Calculated properties

PbPd2O4 (I41/a) was studied in r²SCAN, where its formation energy equals -0.8 eV per atom.
Cs7Fe4F15 (P21/c) was studied in r2SCAN+U, where its formation energy equals -2.8 eV per atom.
Bi3SiO7 (P63) was studied in r²SCAN, where its formation energy equals -1.6 eV per atom.
Within r²SCAN, PtAl35N36 (P3m1) is found to have a formation energy of -1.5 eV per atom.
Within HSEsol, InSbSe (Pnma) is found to have a formation energy of -0.4 eV per atom.
Cu2NiMn3O8 (R-3m) was studied in r²SCAN, where its formation energy equals -1.6 eV per atom.
Within r²SCAN, La24ThTi11O60 (Pm) is found to have a formation energy of -3.7 eV per atom.
MgAuIn (F-43m) was studied in r2SCAN+rVV10, where its formation energy equals -0.4 eV per atom.
AgCuCdSiTe4 (I-4) was studied in HSE06, where its formation energy equals -0.3 eV per atom.
Pd16PbSi15 (Cm) was studied in r²SCAN, where its formation energy equals -0.5 eV per atom.
Within r²SCAN, YAP (yttrium monoaluminate) is found to have a formation energy of -3.6 eV per atom. In the lab, it shows a formation enthalpy of -1813.4 kJ/mol, or -3.7589 eV/atom (perovskite, 298 K).
Mn2Ni5Ge (P4/mmm) was studied in r²SCAN, where its formation energy equals -0.2 eV per atom.
Mg6Pt (Cmcm) was studied in r²SCAN, where its formation energy equals -0.3 eV per atom. Experiment gives Mg6Pt (F-43m) a formation enthalpy of -206.5 kJ/mol (powder, 298 K, solution calorimetry).
GeSiSe3 (C2/m) was studied in optB86b-vdW, where its formation energy equals -0.3 eV per atom.
Cu2CdGeTe4 (Pmn21) was studied in r2SCAN+rVV10, where its formation energy equals -0.2 eV per atom.
Within HSE06, CuSbS (Pnma) is found to have a formation energy of -0.2 eV per atom.